the study of doping limits (r2SCAN+rVV10, against HSE06's band edges) run on Cu2ZnSnTe2Se2 (P1) finished: p-type pinning level E_pin − E_VBM = -0.11 eV, CBM energy minus n-type Fermi-level pinning energy = 0.48 eV
PBEsol run on orthorhombic TaNb2B4 (Immm, No. 71) finished: compression modulus = 296 GPa
r2SCAN run on cubic KAlO2 finished: shear modulus = 41 GPa, Young's modulus = 108 GPa
r2SCAN+rVV10 run on LiSc3Se4 (I4/mmm) finished: V/N = 19.9 Å³/atom
r2SCAN+U run on tetragonal KCuO (I4/mmm, No. 139) finished: magnetic moment per atom = 0.00 μB/atom
r2SCAN run on hexagonal ScSnH (P-6m2, No. 187) finished: formation energy = -0.62 eV per atom
r2SCAN run on rhombohedral LaYMg6(01-18) (R-3m, No. 166) (remark: on (01−18), with the saddle 0.18 eV below the gas) finished: r2SCAN activation energy for H2 dissociation from the gas phase = 0 eV
PBEsol run on InVO4-I finished: compression modulus = 124 GPa; vs expt.: InVO4 (Cmcm): bulk modulus 69 GPa (powder, synchrotron X-ray diffraction in a diamond-anvil cell)